Computed values

Within DFT-PBEsol, a neutral N vacancy (next to 4 Hf and 2 Ti) in tetragonal HfTi$_{2}$N$_{3}$ [I4/mmm, tetragonal] (30-atom cell) is found to have a mean outward displacement of first-shell atoms from the defect site of 0.030 Å and a largest atomic shift in the host crystal of 0.048 Å.
Within PBEsol0, orthorhombic Pb$_{4}$Sn$_{2}$Sb$_{2}$O$_{13}$ [Imm2, orthorhombic] is found to have a theoretical band gap E$_{g}$ of 3.0 eV.
Within PBE+D3(BJ), a sheet of ZrSe2 [P63/mmc] (2 layers) is found to have an electron affinity (EA) of 5.6 eV. Measurements on ZrSe2 (P-3m1) find an electron affinity of 5.02 eV ((001) face, photoemission threshold minus known band gap).
Within DFT-PBEsol, monoclinic LiScTe$_{4}$ [P2$_{1}$/c, monoclinic] is found to have an E$_{form}$ of -0.7 eV per atom.
the monoclinic Na$_{2}$Be$_{2}$O$_{3}$ (001) surface [P2$_{1}$/c, monoclinic] (12.3 Å film) was studied in MACE-MPA-0+D3(BJ) (machine-learned potential), where its surface energy σ equals 1.1 J m-2.
orthorhombic Zr$_{2}$TiSnN$_{4}$Cl$_{4}$ [Fmm2, orthorhombic] was studied in DFT (LDA) (remark: doubtful: it includes the strain energy of another functional's geometry), where its E$_{form}$ equals -1.7 eV per atom.
Within PET-OMat-S (machine-learned potential), the hexagonal PdAu (11$\bar{2}$0) surface [P$\bar{6}$m2, hexagonal] (7.0 Å film) is found to have a surface energy σ of 1.2 J m-2.
Pb substituting for In in InGaN2 [P-4m2] (under -0.5% of biaxial strain in the (001) plane (on the ordered crystal's own axes), 1 in 8) was studied in PET-OMAD-S (machine-learned potential), where its ΔE$_{sub}$ equals 1.8 eV.
monoclinic ordered CaAs$_{0.5}$P$_{2.5}$ [Cm, monoclinic] was studied in DFT-r2SCAN, where its average distance d$_{avg}$ from As to the 2 nearest atoms equals 2.309 Å and its average distance d$_{avg}$ from P to the 2 nearest atoms equals 2.223 Å.
Within MACE-MPA-0 (machine-learned potential), a neutral S vacancy (site 2 of 2) in trigonal Cd$_{3}$S$_{2}$Se [P3m1, trigonal] (24-atom cell, from the pure elements) is found to have an E$_{form}$ of 2.6 eV.
Within PBE+D3, the (111) surface of Cu [Fm-3m] (12.6 Å film) (remark: doubtful: it includes the strain energy of another functional's geometry) is found to have a surface energy σ of 2.1 J m-2. As measured, Cu (Fm-3m) has a mean surface energy of 1.65 J/m².
the monoclinic Ti$_{2}$Nb$_{5}$ (110) surface [C2/m, monoclinic] (9.0 Å film) was studied in DFT-PBE, where its surface energy σ equals 2.1 J m-2.
the trigonal AuYS$_{2}$ (11$\bar{2}$0) surface [P3m1, trigonal] (6.6 Å film) was studied in DFT-PBE, where its geometric slab thickness excluding atomic radii equals 4.993 Å.
Within Stillinger-Weber (force field), the wurtzite zinc telluride (10$\bar{1}$0) surface [P6$_{3}$mc, hexagonal] (11.3 Å film) is found to have a surface energy σ of 0.6 J m-2. In the lab, ZnTe (F-43m) shows a surface energy of 0.56 J/m² ((110) face, fracture energy, fracture experiments).
Within DFT-PBEsol, the tetragonal ordered Mg$_{0.5}$Zn$_{0.5}$Se (110) surface [P4/mmm, tetragonal] (8.2 Å film) (remark: doubtful: it includes the strain energy of another functional's geometry) is found to have a surface energy σ of 0.4 J m-2.
monoclinic TiHfCN [Pm, monoclinic] was studied in PET-OMat-S (machine-learned potential), where its modulus of rigidity (Hill average) equals 166.3 GPa, its VRH Young's modulus equals 405.9 GPa and its isotropic Poisson ratio (VRH) equals 0.220. In the lab, TiHfCN (alloy, Fm-3m) shows a Poisson's ratio of 0.21 (sound velocity).
Within DFT-HSE06, the orthorhombic Pb$_{2}$SnSe$_{3}$ (100) surface [Immm, orthorhombic] (4.3 Å film) is found to have a theoretical direct gap E$_{g}$,dir of 2.171 eV. Measurements on Pb2SnSe3 (alloy, Fm-3m) find a band gap of 0.1 eV (film, doped, 2 K, infrared Landau-level magneto-spectroscopy).
The (001) surface of LaMnSi2 [Cmcm] (4.0 Å film) was studied in DFT-PBE, where its WF equals 3.5 eV.
Within DFT-PBEsol, the rhombohedral MgSnAs$_{2}$ (11$\bar{2}$0) surface [R3m, rhombohedral] (6.4 Å film) (remark: doubtful) is found to have a DOS within ~0.2 eV of E$_{F}$ of 0.284 states/eV per atom.
Within DFT (LDA), the trigonal GeSi$_{5}$ (11$\bar{2}$0) surface [P3m1, trigonal] (5.8 Å film, hydrogen-capped) is found to have an electron affinity (EA) of 3.3 eV.
The (11-20) surface of CdHgZnS3 [P3m1] (8.2 Å film) was studied in PET-MAD-S 1.6 (machine-learned potential), where its surface energy σ equals 0.3 J m-2.
Within DFT-PBEsol, the (11-20) surface of CsAsF6 [R-3] (3.7 Å film) is found to have an ionization potential of 8.9 eV.
A neutral Ge vacancy in orthorhombic Si$_{4}$C$_{3}$Ge [Pmm2, orthorhombic] (32-atom cell) was studied in DFT-PBEsol, where its DOS within ~0.4 eV of E$_{F}$ equals 0.091 states/eV per atom.
Within DFT (LDA), a two-dimensional (2D) nanosheet of 2H-molybdenum ditelluride (1 layer) is found to have an electron affinity (EA) of 4.0 eV. In the lab, MoTe2 (P63/mmc) shows an electron affinity of 4.14 eV (film, 5.6 nm, UPS valence edge combined with the Tauc gap).
A neutral Li vacancy in ferroelectric LiTaO3 [R3c] (40-atom cell) was studied in DFT-PBE, where its cell spin magnetic moment equals 1 Bohr magnetons and its maximum spin magnetic moment on a single atom equals 0.138 Bohr magnetons.
A (100) surface slab of ordered PtGe$_{0.5}$Si$_{0.5}$ (about 8 Å thick ({110} on the underlying tetragonal axes), with Pd for the outermost Ge) was studied in PW91, where its WF equals 5.0 eV.
hexagonal CaEu [P$\bar{6}$m2, hexagonal] was studied in DFT-PBE, where its lattice constant a equals 3.885 Å, its lattice parameter c equals 6.466 Å, its theoretical density equals 3.773 g/cc, its average nearest-neighbor distance equals 3.885 Å and its minimum nearest-neighbour distance equals 3.885 Å.
A (010) film of BaSnS2 (about 12 Å thick, with Ca for the outermost Ba) was studied in DFT-PBEsol, where its average nearest-neighbor distance equals 2.648 Å, its thickness d from the bottommost to the topmost atom equals 8.862 Å and its distance from a substituent to the closest unsubstituted atom of the slab equals 2.674 Å.
the tetragonal TiCuAl$_{4}$ (100) surface [P4/nmm, tetragonal] (8.0 Å film) was studied in DFT-PBE, where its WF equals 3.7 eV.
A two-dimensional (2D) nanosheet of rhombohedral TaSTe [R3m, rhombohedral] (5 layers) was studied in DFT (LDA) (remark: doubtful), where its WF equals 4.5 eV.
Within r2SCAN+rVV10, a sheet of BiSbSeTe2 [C2/m] (2 layers) is found to have an electron affinity (EA) of 4.4 eV.
Within r2SCAN+D3(BJ)-ATM, the tetragonal WGeSi (110) surface [I4mm, tetragonal] (9.3 Å film) is found to have a DOS at E$_{F}$ of 0.529 states/eV per atom.